Simulation summary

Calculations on a 2D sheet of As1 Ge1 Se1 with GGA-PBE yield a CBM depth below vacuum of 3.89 eV.
With GGA-PBE, we obtain for substitutional antimony on the molybdenum site in a sheet of Mo1 Te4 W1 (1 of 6 replaced) a N(E) within ~0.4 eV of E_F of 0.353 states/eV per atom.
With PET-OMat-S (machine-learned potential), we obtain for a neutral vacancy on the tellurium sublattice (next to 3 Mo) in trigonal Mo1 S2 Te2 W1 [P3m1] (24-atom simulation cell, with respect to the elemental phases) (remark: doubtful: it includes the strain energy of another functional's geometry) an E_f of 1.94 eV.
Calculations on the (0001) surface of hexagonal Na3Bi [P63/mmc] (14.4 Å film) with WC yield an ionization energy of 2.80 eV.
With GGA-PBEsol, we obtain for a neutral vacancy on the cesium sublattice (site 2 of 2) in hexagonal Au1 Cs6 Cu1 O2 [P-6m2] (30-site supercell) a net spin magnetic moment per cell of 0.999 Bohr magnetons and a largest local spin magnetic moment μ_spin of 0.200 Bohr magnetons.
With GGA-PBEsol, we obtain for monoclinic S1 Se1 Zn2 [Cm] a shortest interatomic contact of 2.318 angstrom.
Calculations on Cl substituting for O (site 1 of 5) in In2GeSiO7 [Cm] (1 in 21) with TPSS yield a theoretical largest gap near E_F of 2.192 eV and a theoretical HOMO-LUMO gap of 0.000 eV.
In the lab, NiAl (Pm-3m) shows a Poisson's ratio of 0.307. Calculations on B2 NiAl [Pm-3m] with GGA-PBEsol yield an isotropic Poisson ratio (VRH) of 0.307, a longitudinal acoustic velocity (polycrystalline average) of 6.740 km/s, a transverse sound velocity v_t of the polycrystalline aggregate of 3.553 km/s and a Debye temperature from elastic wave velocities of 520.7 K.
In the lab, In1 P1 (F-43m) shows a shear modulus of 34.3 GPa (isotropic average of measured elastic constants), a Young's modulus of 89 GPa, a C11 of 102.2 GPa (zinc-blende, single crystal, 298 K, average of three measurements, ultrasound velocity), a C12 of 57.6 GPa (cubic ZnS structure), a C44 of 45.6 GPa and a Poisson's ratio of 0.369 (zincblende, single crystal, 300 K, stress and transverse strain within {111} plane, from measured elastic constants, ultrasonic wave velocities). Calculations on In1 P1 with PET-OMat-S (machine-learned potential) yield a VRH shear modulus G of 30.77 GPa, a VRH-averaged elastic modulus E of 78.51 GPa, an elastic stiffness coefficient c11 of 85.07 GPa, an elastic stiffness coefficient c12 of 44.97 GPa, an elastic stiffness coefficient c44 of 41.00 GPa and an isotropic Poisson ratio (VRH) of 0.276.
In experiments on NiSi (Pnma), the work function is 4.82 eV. Calculations on the (001) face of orthorhombic NiSi [Pnma] (t_film = 13.8 Å) with GGA-PBEsol yield an electron work function of 4.48 eV.
With GGA-PBEsol, we obtain for trigonal Ge5 Si2 Sn1 [P3m1] a N(E) within ~0.4 eV of E_F of 0.095 states/eV per atom.
Calculations on the (11-20) face of rhombohedral Ag1 Al1 [R-3m] (t_film = 10.2 Å) with PBE+D3(BJ) yield a N(E) within ~0.2 eV of E_F of 0.379 states/eV per atom.
With GGA-PBEsol, we obtain for the (110) face of orthorhombic Pt1 S4 Sn1 [Imma] (t_film = 7.6 Å) a specific surface energy of 0.60 J/m2.
With DFT-LDA, we obtain for a neutral vacancy on the germanium sublattice in rutile GeO2 (24-site supercell) (remark: doubtful: the moment doesn't fit the electron count, so bands are partly filled on this k-mesh) a net spin magnetic moment per cell of 3.656 Bohr magnetons and a largest local spin magnetic moment μ_spin of 0.495 Bohr magnetons.
Calculations on Ag substituting for Au in Rb3AuO2 [R-3c] (1 in 4) with GGA-PBE yield a lattice constant a of 8.338 angstrom, a lattice parameter c of 15.72 angstrom, an avg. dopant–NN distance (2 neighbors) of 2.037 angstrom and a relative change in mean atomic volume of -0.074 %.
With GGA-PBEsol, we obtain for monoclinic Ag1 P1 S3 [C2/m] a CBM effective mass of 1.47 m0.
With GGA-PBE, we obtain for rhombohedral In1 O4 Sc1 Zn1 [R3m] a lowest zone-centre optic mode frequency (negative when imaginary) of 78.89 1/cm.
With r²SCAN, we obtain for the (11-20) surface of NaNCO [R3m] (6.9 Å film) an average nearest-neighbor distance of 1.481 angstrom, a slab thickness between the outermost nuclei of 5.545 angstrom and a shortest interatomic contact of 1.186 angstrom.
Calculations on the (001) surface of MgHfTiO5 [C2/m] (10.1 Å film) with PBEsol+U (remark: doubtful: it includes the strain energy of another functional's geometry) yield a specific surface energy of 1.81 J/m2.
Calculations on SrSO3 [P21/m] with GGA-PBEsol yield a shortest interatomic contact of 1.542 angstrom.
With GGA-PBEsol, we obtain for substitutional antimony on the tin site in monoclinic Pb2 Se2 Sn1 Te1 [C2/m] (1 of 5 replaced) a theoretical HOMO-LUMO gap of 0.000 eV.
Calculations on a sheet of LuOBiS2 [P4/nmm] (1 layer) with r2SCAN+D3(BJ) yield a CBM depth below vacuum of 3.90 eV.
With GGA-PBEsol, we obtain for substitutional phosphorus on the arsenic site in tetragonal As1 Cu2 [P4/nmm] (25% P-doped) a N(E) within ~0.4 eV of E_F of 0.322 states/eV per atom.
Calculations on the (11-20) face of hexagonal As1 Pt1 [P63/mmc] (t_film = 7.8 Å) with DFT-LDA (remark: doubtful) yield a N(E) within ~0.4 eV of E_F of 0.377 states/eV per atom.
Calculations on substitutional gallium on the aluminum site (site 2 of 5) in trigonal Al10 Cr1 W1 [P312] (1 of 30 replaced) with rev-vdW-DF2 (remark: doubtful: it includes the strain energy of another functional's geometry) yield a ΔE_sub of 0.42 eV.
With PBE+D3(BJ), we obtain for a 2D sheet of monoclinic Sn1 Te4 Zr1 [P2/m] (2L) a cleaving energy of 0.48 J/m2.
With LDA+SOC, we obtain for the (100) face of orthorhombic As1 N1 Ru1 [Pmn21] (t_film = 8.5 Å) a N(E) within ~0.2 eV of E_F of 0.443 states/eV per atom.
With GGA-PBE, we obtain for Pd2Ni3 [I4/mmm] a lattice constant a of 2.675 angstrom, a lattice parameter c of 17.83 angstrom, a density of 10.12 g/cc, an average nearest-neighbor distance of 2.528 angstrom and a shortest interatomic contact of 2.458 angstrom.
With PET-OMat-S (machine-learned potential), we obtain for orthorhombic Ni2 Pd3 Pt1 Si3 [Amm2] a VRH shear modulus G of 56.87 GPa, a VRH-averaged elastic modulus E of 154.3 GPa, an isotropic Poisson ratio (VRH) of 0.357, a longitudinal acoustic velocity (polycrystalline average) of 5.099 km/s, a transverse sound velocity v_t of the polycrystalline aggregate of 2.406 km/s and a Debye temperature from elastic wave velocities of 339.0 K.
With r²SCAN, we obtain for the (100) face of tetragonal Ge1 Pb2 [I-4m2] (t_film = 7.0 Å) (remark: doubtful: it includes the strain energy of another functional's geometry) a specific surface energy of 0.42 J/m2.
Calculations on the (010) face of cubic Pd1 Se2 [Pa-3] (t_film = 9.4 Å) with DFT-LDA yield a specific surface energy of 0.46 J/m2.
With DFT-LDA, we obtain for the (0001) face of alpha-Co (t_film = 10.1 Å) a net magnetic moment μ of 1.59 μ_B/atom.